* Sr3CaSe4 (Cmmm): PBEsol0+SOC calculated band gap 3.4 eV
* ZrScAg2Ga2 (C2/m): HSE06 calculated band gap 0.0 eV
* WMoIrNi (Pmmm, No. 47): PBEsol+SOC calculated band gap 0.0 eV
* LaScCu2 (P4/mmm, No. 123), at the lattice parameters of LaScZn2: PBEsol calculated band gap 0.0 eV
* coloradoite (HgTe), -4.5% (001) biaxial strain: BEEF-vdW calculated band gap 0.0 eV [measured: unstrained HgTe (F-43m): band gap 0.0 eV (300 K)]
* InAl2Sb3 (I-4m2, No. 119): HSE06 calculated band gap 1.5 eV
* K2ThCu2S4 (C2/m, No. 12), +1.5% (100) biaxial strain: r²SCAN calculated band gap 1.4 eV [measured: unstrained K2ThCu2S4 (C2/m): optical gap 2.17 eV (at an unstated temperature, by optical spectroscopy)]
* Sc4HfCu (P4/mmm, No. 123): HISS calculated band gap 0.0 eV
* La4CSeS2 (P2/m), on the lattice of Y4CSeS2: HISS calculated band gap 0.0 eV
* MgZn3O4 (P-4m2, No. 115): r²SCANh calculated band gap 2.6 eV [measured: Mg0.25Zn0.75O (alloy, wurtzite, P63mc): band gap 3.8 eV (film, 300 K, optical absorption)]
* HfS3 (P21/m), +2% uniaxial strain along [100]: HSE06+D3 calculated band gap 1.9 eV [measured: unstrained HfS3 (P21/m): band gap 1.95 eV]
* Ba2SnF6 (Immm): r²SCAN calculated band gap 4.3 eV
* CdZn3Te4 (R3m, No. 160): AM05 calculated band gap 0.9 eV
* TiTeS (Cm, No. 8): SCAN+rVV10 (remark: doubtful: so small a gap may close between the k-points) calculated band gap 0.1 eV
* InAlN2 (P3m1), -1.5% uniaxial strain along [0001]: HSE06 calculated band gap 1.9 eV [measured: Al0.5In0.5N (alloy, wurtzite, P63mc): optical gap 2.56 eV (film, sputtered on sapphire, degenerate n-type 10^20-10^21 cm-3, Burstein-Moss shifted)]
* ScO2 (C2/m), +3% uniaxial strain along [100], other dimensions held: BLYP calculated band gap 3.0 eV